DFT results

In the lab, Co (P63/mmc) shows an ordered moment of 1.71 μB (powder, for Co) and a saturation magnetisation of 1.759 T (hexagonal). At the r2SCAN level, α-cobalt metal in P63/mmc, No. 194 shows a largest atomic magnetic moment of 1.89 μB, a magnetic polarization J of 1.92 T, an abs(P(EF)) of 68 % and a lowest energy among non-FM spin configurations, referenced to FM of 141 meV per magnetic atom.
At the r2SCAN level, a (110)-oriented orthorhombic Ti2NiO5 surface in Cmcm, No. 63 shows a surface energy of 0.8 J/m^2.
According to r2SCAN, CdAlSiAs3 in Cc has a calculated direct band gap of 1.35 eV and a calculated band gap including spin-orbit coupling of 1.32 eV.
According to phonons at Γ and the response to a field (r2SCAN+rVV10), monoclinic ordered Sn0.5Ge0.5Se in P21/c, No. 14 (temperature: 600, bands: hse06, carriers: electrons, doping: 19) has a static relative permittivity supplied to AMSET of 26.6 and an effective polar-mode energy Epo of 21 meV.
At the r2SCAN+U level, MgNiMnF6 in Pmn21 shows a shear modulus G of 41 GPa and an elastic modulus (E) of 108 GPa.
At the Boltzmann equation in r2SCAN+U level, orthorhombic WRhO4 in Cmmm, No. 65 (temperature: 300) (remark: without scattering by spins) shows an average lattice thermal conductivity at 300 K (r2SCAN+U) of 42.8 W m-1 K-1, a lowest directional κL at 300 K (r2SCAN+U, phonon BTE) of 23.79 W m-1 K-1 and a lattice thermal conductivity anisotropy κ_max/κ_min at 300 K (r2SCAN+U, BTE) of 3.14.
According to r2SCAN, a (01-12)-oriented trigonal ScMg2KSe2S2 surface in P-3m1, No. 164 has a surface energy of 0.5 J/m^2.
According to Boltzmann equation in the hybrid HSE06, trigonal SnGa3NaP4 in P3m1, No. 156 (temperature: 300) has a mean phonon thermal conductivity at 300 K from Boltzmann transport with the HSE06 hybrid functional of 7.55 W m-1 K-1, a lattice contribution to the thermal conductivity at 300 K, minimized over direction (Boltzmann equation, HSE06 hybrid functional) of 1.36 W m-1 K-1, a ratio of κL along the most conductive direction to that along the least conductive at 300 K (Boltzmann transport, HSE06) of 7.84, an average phonon linewidth as a percentage of frequency at 300 K from a BTE calculation at the HSE06 level of 1.01 % and an off-diagonal fraction κOD/κL at 300 K from phonon Boltzmann transport at the HSE06 level of 1.07 %.
At the r2SCAN+rVV10 level, TlTe in Fm-3m shows a magnetic moment of 0.0 μ_B/atom.
At the r2SCAN+rVV10 level, rhombohedral FeLi4H6 in R-3c, No. 167 shows a density of 1.79 g/cm^3, an energy above the convex hull of competing phases of -55 meV per atom and a cohesive energy of 2.72 eV per atom.
At the r2SCAN+rVV10 level, KPOF5 in P-1 shows a shear modulus G of 11 GPa and an elastic modulus (E) of 29 GPa.
According to Boltzmann equation in PET-MAD, on a structure that the potential relaxed and DFT didn't, monoclinic SnHgCs2Te2Se2 in C2/c, No. 15 (temperature: 300) has a mean relative phonon linewidth at 300 K (BTE, machine-learning potential) of 30.76 %.
At the r2SCAN level, tetragonal Nb4Ba2KO12 in I4/mmm, No. 139 shows a shear modulus G of 120 GPa and an elastic modulus (E) of 300 GPa.
According to r2SCAN, a (211)-oriented orthorhombic MnThB4 surface in Pbam, No. 55 has a workfunction of 3.5 eV.
At the r2SCAN+rVV10 level, hexagonal HfTeSe in P63mc, No. 186 shows an E_f of -1.2 eV per atom.
According to r2SCAN+rVV10, trigonal Mg2La4N4S in P-3m1, No. 164 has a magnetic moment of 0.0 μ_B/atom.